At the DFT-r2SCAN level, the (20-3) surface of Ca2As3 in P2/c shows a surface energy of 0.6 J/m^2.
At the DFT-r2SCAN level, a (110)-oriented surface of intermetallic Y5Au2 in #15 shows a work function φ of 3.0 eV.
According to DFT-r2SCAN, CsTe2S4 in #14 has a net magnetization of 0.0 μB per atom.
At the DFT-r2SCAN level, Sr3ZnSb2O9 in P-3m1 shows a net magnetization of 0.0 μB per atom.
According to DFT-r2SCAN, Y2AuS (yttrium gold sulfide) in #63 has a shear elastic modulus of 39 GPa and an E of 102 GPa.
At the r2SCAN+U+rVV10 level, Ca2V3O8 (calcium vanadium oxide) in #12 shows a density of 3.87 g/cc and an energy above the convex hull of competing phases of 26 meV/atom.
According to DFT-HSE06, Na2CoGaO4 (sodium cobalt gallium oxide) in #7 has a net magnetization of 0.0 μB per atom.
At the DFT-PBEsol level, Heusler FeCo2Ge shows a largest local moment of 2.76 μ_B, a spontaneous magnetization of 1.41 T, an absolute spin polarisation at the Fermi level of 58 % and a min(E_non-FM) − EFM of 76 meV per magnetic atom. As measured, it has a saturation moment per atom of 1.48 μB (Heusler).
At the DFT-r2SCAN level, β-VTeO4 in #14 shows a shear elastic modulus of 30 GPa and an E of 71 GPa.
At the DFT-HSE06 level, Cd3TeS2 in #43 shows an average volume per atom of 28 Å³/atom.
At the vdW-DF-cx level, IrSbSe4 in #12 shows an average volume per atom of 23 Å³/atom.
At the DFT-r2SCAN level, NaCl-type lutetium monobismuthide shows a bulk modulus of 61 GPa.
According to DFT-r2SCAN, Sc2TeSe in R3m has a calculated Eg of 0.0 eV.
At the DFT-HSE06 level, Mg2Si5N8 in #9 shows a calculated minimum direct band gap of 4.78 eV.
At the DFT-r2SCAN level, CuVO3 in Im-3 shows a bulk modulus of 242 GPa.
At the DFT-r2SCAN level, a (100)-oriented surface of intermetallic Ta3Sn in #223 shows a surface energy of 2.3 J/m^2.
According to DFT-r2SCAN, Sr5Mn5O13 (strontium manganese oxide) in #83 has a density of 5.44 g/cc, an energy above the convex hull of competing phases of 8 meV/atom and an E_coh of 5.31 eV/atom.
At the DFT-r2SCAN level, a (103)-oriented surface of intermetallic CaAu2Cd5 in #71 shows a surface energy of 0.6 J/m^2.
At the DFT-r2SCAN level, barium tetrafluoroborate in #12 shows an average volume per atom of 13 Å³/atom. In the lab, Ba(BF4)2 (C2/m) shows a volume of 12.61 Å³/atom (200 K, diffraction).
According to evGW0 from r2SCAN, Hf3SnO8 (hafnium tin oxide) in #3 has a minimum direct band gap (evGW0) of 6.44 eV.
At the DD-r2SCANH with spin-orbit coupling level, Te2O5 in P21 shows a calculated Eg of 4.5 eV.
At the r2SCAN+rVV10 level, RbSm2Ag3Se5 in Cmcm shows an average volume per atom of 26 Å³/atom. Experimentally, it has a volume of 26.06 Å³/atom (diffraction).
According to DFT-r2SCAN, lithium magnesium germanate in #31 has an enthalpy of formation of -2.4 eV/atom.
At the DFT-r2SCAN level, intermetallic ZrCuIn in #216 shows an average volume per atom of 20 Å³/atom.